Calculated properties

C3 Si2 [I-4m2]
functional: CHGNet 0.3.0 (machine-learned potential)
V/N: 9.5 Å³ per atom

WMoSe2Te2 [P-6m2], -2.4% biaxial strain in the (0001) plane
functional: rev-vdW-DF2
CBM effective mass: 0.41 m₀

Mn3Fe3Sn2 [P-6m2], -1.5% biaxial strain in the (0001) plane
functional: r2SCAN
density of electronic states g(E) within roughly 0.2 eV on either side of the Fermi level: 0.790 states/eV per atom
spin polarisation of the electronic states near the Fermi level: -35.17 %
largest atomic spin magnetic moment: 2.972 μ_B

Cl2 Zn1 [R-3m], external pressure of 1 GPa
functional: HSE06@PBE
theoretical energy band gap: 5.68 eV

MgZn4S5 [R3m], +3% biaxial strain in the (0001) plane
functional: PET-OMat-S (machine-learned potential)
V/N: 21.6 Å³ per atom

tetragonal SrHfO3 [I4/mcm]
functional: PBE
V/N: 13.9 Å³ per atom

ordered Ba0.5Ca0.5ZrO3 [P4/mmm]
functional: HSE06@PBE
theoretical lowest direct band-gap energy E_dir: 5.453 eV

C1 Hf3 N2 [P2/m], (100) biaxial strain, ε = +3%
functional: r2SCAN
remark: doubtful
strain energy: 36.74 meV/atom

ScHO2 [R-3m]
functional: rev-vdW-DF2
V/N: 10.1 Å³ per atom

CaFe2O4-type CaV2O4
functional: PBE+U
V/N: 11.1 Å³ per atom
experiment: volume 10.54 Å³/atom (diffraction)

1T-PtSe2 [P-3m1], at 2 GPa
functional: LDA
lowest zone-center optical phonon frequency (negative if imaginary): 166.3 cm-1

Cl6 Cs1 Pt1 Rb1 [F-43m], external pressure of 2 GPa
functional: PBEsol
V/N: 25.3 Å³ per atom

Cu1 Nb2 Ru1 [P4/mmm]
functional: MACE-MPA-0 (machine-learned potential)
E_f: -0.03 eV atom⁻¹

Cu1 P2 Sn1 [I-42d]
functional: PBEsol
density of electronic states g(E) within roughly 0.2 eV on either side of the Fermi level: 0.519 states/eV per atom

ZB InAs, (001) biaxial strain, ε = -3%
functional: SCAN
lowest zone-center optical phonon frequency (negative if imaginary): 217.1 cm-1

C6 Si5 Sn1 [P3m1]
functional: PET-MAD-S 1.6 (machine-learned potential)
E_f: -0.06 eV atom⁻¹

Ag2Mn3NbO8 [C2/m]
functional: PBE+U
net magnetization: 0.28 μB/atom

Gd1 Hg1 Mg1 Pt1 [F-43m], external pressure of 1.5 GPa
functional: PBEsol+U
density of electronic states g(E) within roughly 0.2 eV on either side of the Fermi level: 0.573 states/eV per atom
spin polarisation of the electronic states near the Fermi level: 0.32 %
largest atomic spin magnetic moment: 6.927 μ_B

ZrAs [Fm-3m]
functional: SevenNet-l3i5 (machine-learned potential)
isotropic shear modulus μ (Hill approximation): 44.84 GPa
E_VRH: 119.9 GPa
elastic stiffness constant C11: 255.9 GPa
elastic stiffness constant C12: 55.85 GPa
elastic stiffness constant C44: 24.42 GPa

As1 Ga2 In3 N4 [R3m]
functional: MACE-MPA-0 (machine-learned potential)
remark: without LO-TO splitting
maximum zone-center phonon frequency (no LO-TO splitting): 566 cm-1

O1 Sr1 [P63/mmc], initial structure: wurtzite
functional: PBE+D3
E_f: -2.72 eV atom⁻¹
experiment: O1 Sr1 (rock salt, Fm-3m): formation enthalpy -3.06 eV/atom

CdSnO2 [P4mm]
functional: PBE+D3
V/N: 17.4 Å³ per atom

VMoCl6 [P-31m], +2% biaxial strain in the (10-10) plane
functional: rVV10
unit-cell parameter c: 5.957 Å
crystallographic density D_x: 3.069 g/cc
⟨d_NN⟩: 2.419 Å
smallest first-neighbour distance of vanadium: 2.414 Å
first-shell V bond distance (max.): 2.418 Å
lattice strain perpendicular to the (10-10) planes: -0.832 %

SrPbTiSnO6 [Pmmm]
functional: LDA+U
CBM effective mass: 0.40 m₀